Computed values

## Al2PAs (space group Cm), -0.5% uniaxial strain along [100]
MACE-MPA-0+D3(BJ) (machine-learned potential) results
volume per atom: 21.3 Å3/atom

## Ga4TeSeS2, atomically thin sheet, isotropic in-plane strain of +1%
DFT (PBEsol) results
remark: doubtful
ionization energy: 5.71 eV

## BaYSiH (space group P-6m2)
PET-OMat-S (machine-learned potential) results
remark: without LO-TO splitting
highest Γ-point phonon frequency: 679 cm^-1

## rhombohedral Bi8Se9 (space group R-3m), in the Bi8Te9 lattice
r²SCAN+D3(BJ) results
mean nearest-neighbour (NN) spacing: 2.968 Å
mean first-shell distance ⟨R⟩ for the Se site: 3.028 Å

## rhombohedral NaBiS2 (space group R-3m)
DFT (PBE) results
volume per atom: 24.4 Å3/atom

## Ti4Co7Ge3Si3 (space group R3m), -3% biaxial strain in the (0001) plane, other dimensions held
DFT-LDA results
remark: doubtful: the average over energy may be far from the value at the Fermi level itself, and can even change the other way
D(E) averaged from about 0.4 eV below to about 0.4 eV above E_F: 0.711 states/eV per atom

## trigonal Ga2PAs (space group P3m1)
DFT (r2SCAN) results
elastic tensor component C33: 168.9 GPa
elastic tensor component C44: 46.58 GPa
Poisson's ratio (Hill): 0.230
H_V (empirical estimate): 7.923 GPa
polycrystalline longitudinal sound velocity: 5.616 km/s
S-wave velocity of the polycrystalline material: 3.326 km/s

## ZnB4Ge (space group Pmmm), at 9 GPa
DFT-LDA results
D(E) averaged from about 0.2 eV below to about 0.2 eV above E_F: 0.175 states/eV per atom

## tetragonal DyCeFe2Si2 (space group P4mm), ε_biax = -1% in the (001) plane
PET-OMat-S (machine-learned potential) results
volume per atom: 17.6 Å3/atom

## hexagonal Pb3GaPO7 (space group P6_3mc)
DFT (PBEsol) results
computed energy gap: 2.47 eV

## MnFeAlAs (space group P21)
DFT (PBE) results
D(E) averaged from about 0.2 eV below to about 0.2 eV above E_F: 0.594 states/eV per atom
spin polarization near E_F: -59.14 %
largest local spin magnetic moment μ_spin: 1.984 Bohr magnetons

## rhombohedral SiC3 (space group R3m), ε_biax = +1.5% in the (0001) plane
SevenNet-0 (machine-learned potential) results
ΔE vs. the undeformed cell: 7.420 meV per atom
mean in-plane normal stress in the tension-positive convention: 9.662 GPa

## orthorhombic PbGeSSe (space group Pmn2_1), +4.5% shear deformation between [001] and [100]
DFT (PBE) results
computed direct gap E_g,dir: 0.540 eV

## TiSnTe4 (space group P2/m), -1% uniaxial strain along [010]
LDA (VWN) results
D(E) averaged from about 0.2 eV below to about 0.2 eV above E_F: 0.560 states/eV per atom

## rhombohedral RuFe3Pb4 (space group R3)
DFT-LDA results
formation energy from the elements: 0.57 eV/atom

## ε-FeSi, ε_biax = +0.8% in the (001) plane
HSEsol results
remark: doubtful: the k-points may have missed a band edge, or a crossing of bands
computed energy gap: 1.44 eV
measured: unstrained FeSi (B20, P213): band gap 0.06 eV (approximate value)

## GeS, atomically thin sheet, isotropic in-plane strain of +3%
DFT (PBE) results
computed direct gap E_g,dir: 2.099 eV

## cubic LiPb2ReO6 (space group Fm-3m)
DFT (PBE) results
lowest zone-centre optic mode frequency (negative when imaginary): -138.7 cm^-1

## trigonal CdAs2O6 (space group P-31m), ε_biax = -0.75% in the (0001) plane
DFT (PBEsol) results
static dielectric constant: 10.8

## rhombohedral Ta3W2C5 (space group R-3m), external pressure of 2 GPa
DFT (r2SCAN) results
remark: doubtful
D(E) averaged from about 0.2 eV below to about 0.2 eV above E_F: 0.312 states/eV per atom

## tetragonal SnSb (space group P4/mmm)
DFT (r2SCAN) results
remark: doubtful
mean Fermi speed: 11.99 10⁵ m/s

## trigonal WMoSe4 (space group P-3m1)
PET-MAD-S 1.6+D3(BJ) (machine-learned potential) results
volume per atom: 20.8 Å3/atom

## Sr2TiSnO6 (space group Fm-3m)
DFT (PBE) results
remark: doubtful: it includes the strain energy of another functional's geometry
formation energy from the elements: -2.58 eV/atom

## orthorhombic WMo2Si6 (space group C222), -4.5% strain applied along the [010] axis
DFT (PBE) results
ΔE vs. the undeformed cell: 37.11 meV per atom
axial stress under uniaxial loading (tensile positive): -20.66 GPa

## CdSnP2 (space group R3m), -0.75% uniaxial strain along [0001]
PET-OMAD-S (machine-learned potential) results
volume per atom: 25.1 Å3/atom

## orthorhombic Si3GePd2 (space group F222)
PET-OMat-S (machine-learned potential) results
remark: doubtful: it relaxed to a cell whose proportions differ from the given one's by over 8%
formation energy from the elements: -0.01 eV/atom

## CSi3 (space group P-4m2)
GFN1-xTB (tight binding) results
Voigt–Reuss–Hill shear modulus: 67.12 GPa
polycrystalline Young's modulus (Hill): 171.6 GPa
elastic tensor component C11: 220.2 GPa
elastic tensor component C12: 74.56 GPa
elastic tensor component C13: 94.58 GPa
elastic tensor component C33: 192.1 GPa

## tetragonal LuOI (space group P4/nmm), ε_biax = +1% in the (001) plane
PBE+D3(BJ) results
volume per atom: 22.8 Å3/atom
measured: unstrained LuOI (P4/nmm): volume 22.80 Å³/atom (293 K, diffraction)

## tetragonal RuNi2Si6 (space group I4/mmm)
PET-OMat-S (machine-learned potential) results
formation energy from the elements: -0.36 eV/atom

## InGaS2 (space group P-6m2), at 2 GPa
PBE+D3(BJ) results
volume per atom: 22.6 Å3/atom

## Fe2PCl, atomically thin sheet, +0.5% uniaxial strain along the shortest lattice vector
DFT (PBEsol) results
remark: doubtful: the cells may differ in a second way, such as a distortion that only some of them made, so their differences needn't come from the stated change
D(E) averaged from about 0.2 eV below to about 0.2 eV above E_F: 0.709 states/eV per atom
spin polarization near E_F: -4.98 %
largest local spin magnetic moment μ_spin: 2.134 Bohr magnetons
ΔE vs. the undeformed cell: -1.066 meV per atom
uniaxial stress (tension positive): -1.244 N/m

## thortveitite-type Mg2P2O7, ε_biax = +1.6% in the (001) plane
MACE-MPA-0 (machine-learned potential) results
ΔE vs. the undeformed cell: 3.111 meV per atom
mean in-plane normal stress in the tension-positive convention: 2.775 GPa